Computed values

crystal & symmetry & case & theory & remark & result & lab value \\
\hline
rhombohedral BiFeO$_3$ & - & - & r2SCAN+U & - & lattice parameter a 5.587 Å; lattice parameter c 13.907 Å & a = 5.58, c = 13.9 Å (rhombohedrally distorted perovskite R3c) \\
hexagonal Na$_3$Sb & - & - & DFT-HSE06 & - & computed E$_g$^dir 0.98 eV & band gap 1.1 eV (hexagonal, Na3As type, n-type) \\
CrB-type ZrPt & - & - & SCAN & - & mean atomic volume 18.9 Å³ per atom & ZrPt (Pm-3m): volume 18.13 Å³/atom (diffraction) \\
Sb$_2$O$_5$ & C2/c & - & r2SCAN+D4 & - & enthalpy of formation -1.47 eV per atom & formation enthalpy -971.9 kJ/mol (298 K, Barin thermochemical tables) \\
CsCl-type ScPt & - & - & DFT-HSE06 & - & enthalpy of formation -1.34 eV per atom & formation enthalpy -209.6 kJ/mol, or -1.086 eV/atom \\
inverse spinel MgIn$_2$S$_4$ & Imma & - & vdW-DF2 & - & lattice parameter a 7.876 Å; lattice parameter b 7.815 Å; lattice parameter c 11.029 Å & - \\
LaOBr & P4/nmm & - & HSE06+D3 & - & lattice parameter a 4.112 Å; lattice parameter c 7.236 Å & a = 4.145, c = 7.359 Å (PbFCl type) \\
half-Heusler TiCoSb & F$\bar{4}$3m & - & BEEF-vdW & - & spin moment of titanium 0.00 μB; spin moment of cobalt 0.00 μB & - \\
C49 ZrSi$_2$ & - & - & DFT-PBEsol & - & lattice parameter a 3.675 Å; lattice parameter b 14.584 Å; lattice parameter c 3.657 Å & a = 3.72, b = 14.76, c = 3.67 Å (diffraction, on the paper's own axes) \\
kesterite-type Cu$_2$ZnGeSe$_4$ & - & - & HSE06+D3 & - & enthalpy of formation -0.45 eV per atom & - \\
ThOTe & P4/nmm & - & DFT-HSE06 & it relaxed far from the starting structure & computed band gap 1.37 eV & optical gap 1.45 eV (at an unstated temperature, by optical absorption, on a single crystal) \\
Ba2ZrS4 & I4/mmm & on the r2SCAN+rVV10 structure & HISS & - & computed band gap 1.74 eV & - \\